Simulation summary

FeCo3Si4 in R3, rhombohedral | DFT-r2SCAN | largest site-resolved magnetic moment 0.98 μ_B | magnetization 0.00 T | abs(P(E_F)) 0.00 % | lowest energy among non-FM spin configurations, referenced to FM -9 meV per magnetic atom
Ir3O7 in P-1, triclinic | DFT-r2SCAN (remark: the magnetic order is undecided) | largest site-resolved magnetic moment 0.22 μ_B | magnetization 0.06 T | abs(P(E_F)) 22 % | lowest energy among non-FM spin configurations, referenced to FM 5 meV per magnetic atom
RbGdO2 in R-3m, rhombohedral | r2SCAN+rVV10 | largest site-resolved magnetic moment 6.86 μ_B | magnetization 0.00 T | lowest energy among non-FM spin configurations, referenced to FM -4 meV per magnetic atom
GdMg3N3 in P63/mmc, hexagonal | DFT-r2SCAN (remark: the magnetic order is undecided) | largest site-resolved magnetic moment 6.91 μ_B | magnetization 0.87 T | lowest energy among non-FM spin configurations, referenced to FM 0.0 meV per magnetic atom
Pd2AlO6 in Pbcn, orthorhombic | DFT-r2SCAN (remark: the magnetic order is undecided) | largest site-resolved magnetic moment 0.26 μ_B | magnetization 0.13 T | abs(P(E_F)) 88 % | lowest energy among non-FM spin configurations, referenced to FM 0.0 meV per magnetic atom
Sc5Ta3B4C6 in P3m1, trigonal | DFT-r2SCAN (remark: the magnetic order is undecided) | largest site-resolved magnetic moment 0.22 μ_B | magnetization 0.02 T | abs(P(E_F)) 26 % | lowest energy among non-FM spin configurations, referenced to FM 0.0 meV per magnetic atom
Al12Hf35N25 in Amm2 | DFT-r2SCAN (remark: the magnetic order is undecided) | largest site-resolved magnetic moment 0.06 μ_B | magnetization 0.01 T | abs(P(E_F)) 12 %
Ti4IrSe8 in P-3m1 | DFT-r2SCAN | largest site-resolved magnetic moment 0.27 μ_B | magnetization 0.02 T | abs(P(E_F)) 7 % | lowest energy among non-FM spin configurations, referenced to FM 5 meV per magnetic atom
FePt2Cd in P4/mmm, tetragonal | DFT-r2SCAN | largest site-resolved magnetic moment 3.41 μ_B | magnetization 0.00 T | abs(P(E_F)) 0.00 % | lowest energy among non-FM spin configurations, referenced to FM -24 meV per magnetic atom
In31NbSe32 in R3m | r2SCAN+rVV10 (remark: the magnetic order is undecided) | largest site-resolved magnetic moment 1.26 μ_B | magnetization 0.01 T | lowest energy among non-FM spin configurations, referenced to FM 0.0 meV per magnetic atom
Mn4Al4Ge in P4/nmm | DFT-r2SCAN (remark: the magnetic order is undecided) | largest site-resolved magnetic moment 3.15 μ_B | magnetization 0.00 T | abs(P(E_F)) 0.00 % | lowest energy among non-FM spin configurations, referenced to FM -35 meV per magnetic atom
RbTaSb2 in C2/c, monoclinic | DFT-r2SCAN | largest site-resolved magnetic moment 0.33 μ_B | magnetization 0.00 T | abs(P(E_F)) 0.00 % | lowest energy among non-FM spin configurations, referenced to FM -6 meV per magnetic atom
Cs2Na in P-3m1, trigonal | r2SCAN+rVV10 | largest site-resolved magnetic moment 0.12 μ_B | magnetization 0.01 T | abs(P(E_F)) 36 % | lowest energy among non-FM spin configurations, referenced to FM 50 meV per magnetic atom
ScMn2Fe4Sn6 in Cmmm, orthorhombic | DFT-r2SCAN | largest site-resolved magnetic moment 3.40 μ_B | magnetization 0.00 T | abs(P(E_F)) 0.00 % | lowest energy among non-FM spin configurations, referenced to FM -4 meV per magnetic atom
CeCo2P2 in I4/mmm, tetragonal | DFT-r2SCAN | largest site-resolved magnetic moment 1.05 μ_B | magnetization 0.00 T | abs(P(E_F)) 0.00 %
Hf in P-62m | DFT-r2SCAN (remark: the magnetic order is undecided) | largest site-resolved magnetic moment 0.31 μ_B | magnetization 0.02 T | abs(P(E_F)) 1 %
Pa3HfCu2Au6 in P6/mmm, hexagonal | DFT-r2SCAN (remark: the magnetic order is undecided) | largest site-resolved magnetic moment 0.81 μ_B | magnetization 0.16 T | abs(P(E_F)) 2 % | lowest energy among non-FM spin configurations, referenced to FM 2 meV per magnetic atom
Pd31Se6 in Cmm2, orthorhombic | r2SCAN+rVV10 (remark: the magnetic order is undecided) | largest site-resolved magnetic moment 0.19 μ_B | magnetization 0.05 T | abs(P(E_F)) 30 % | lowest energy among non-FM spin configurations, referenced to FM 0.0 meV per magnetic atom
Rb2CoTe3O12 in P-1, triclinic | r2SCAN+U | largest site-resolved magnetic moment 0.95 μ_B | magnetization 0.00 T | lowest energy among non-FM spin configurations, referenced to FM -1 meV per magnetic atom
CoCu3Be8 in R3m, rhombohedral | DFT-r2SCAN | largest site-resolved magnetic moment 1.19 μ_B | magnetization 0.00 T | abs(P(E_F)) 0.00 % | lowest energy among non-FM spin configurations, referenced to FM -25 meV per magnetic atom
W12FeAl in Cmmm, orthorhombic | DFT-r2SCAN | largest site-resolved magnetic moment 2.54 μ_B | magnetization 0.00 T | abs(P(E_F)) 0.00 % | lowest energy among non-FM spin configurations, referenced to FM -97 meV per magnetic atom
RbHf3N4 in P63mc | DFT-r2SCAN (remark: the magnetic order is undecided) | largest site-resolved magnetic moment 0.07 μ_B | magnetization 0.05 T | abs(P(E_F)) 20 %
CsSc2ZrTe2 in P4/mmm | DFT-PBEsol | largest site-resolved magnetic moment 0.48 μ_B | magnetization 0.00 T | abs(P(E_F)) 0.00 % | lowest energy among non-FM spin configurations, referenced to FM -13 meV per magnetic atom
K3CuF6 in P21/c | DFT-r2SCAN (remark: the magnetic order is undecided) | largest site-resolved magnetic moment 1.22 μ_B | magnetization 0.00 T | lowest energy among non-FM spin configurations, referenced to FM 0.0 meV per magnetic atom
Co3Pt in Amm2, orthorhombic | DFT-r2SCAN | largest site-resolved magnetic moment 2.03 μ_B | magnetization 1.45 T | abs(P(E_F)) 63 % | lowest energy among non-FM spin configurations, referenced to FM 79 meV per magnetic atom; vs experimental value: Co3Pt (phase not stated): saturation magnetisation 1.382 T
Mn2Si(P2O7)2 in C2/c, monoclinic | r2SCAN+U | largest site-resolved magnetic moment 4.21 μ_B | magnetization 0.00 T | lowest energy among non-FM spin configurations, referenced to FM -3 meV per magnetic atom
Mn2Fe3AlB4 in Pmmm | DFT-r2SCAN | largest site-resolved magnetic moment 2.54 μ_B | magnetization 1.19 T | abs(P(E_F)) 20 % | lowest energy among non-FM spin configurations, referenced to FM 28 meV per magnetic atom
AuVO4 in Imma, orthorhombic | DFT-r2SCAN | largest site-resolved magnetic moment 0.32 μ_B | magnetization 0.14 T | lowest energy among non-FM spin configurations, referenced to FM 248 meV per magnetic atom
Cu3Nb4O11 in R-3c | DFT-r2SCAN (remark: the magnetic order is undecided) | largest site-resolved magnetic moment 0.20 μ_B | magnetization 0.05 T | abs(P(E_F)) 51 % | lowest energy among non-FM spin configurations, referenced to FM 2 meV per magnetic atom
L10 NiPt in P4/mmm, tetragonal | DFT-r2SCAN | largest site-resolved magnetic moment 0.98 μ_B | magnetization 0.57 T | abs(P(E_F)) 61 % | lowest energy among non-FM spin configurations, referenced to FM 36 meV per magnetic atom; vs experimental value: Ni0.5Pt0.5 (alloy, Fm-3m): ordered moment 0.28 μB (for Ni, magnetic diffuse neutron scattering); NiPt (disordered, Fm-3m): saturation moment per atom 0.25 μB (disordered, vibrating sample magnetometer)
Sr2Ni3 in R-3m, rhombohedral | DFT-r2SCAN (remark: the magnetic order is undecided) | largest site-resolved magnetic moment 0.38 μ_B | magnetization 0.05 T | abs(P(E_F)) 35 % | lowest energy among non-FM spin configurations, referenced to FM 1 meV per magnetic atom
Hf8Te7 in I4mm, tetragonal | r2SCAN+D4 (remark: the magnetic order is undecided) | largest site-resolved magnetic moment 0.08 μ_B | magnetization 0.02 T | abs(P(E_F)) 11 % | lowest energy among non-FM spin configurations, referenced to FM 0.0 meV per magnetic atom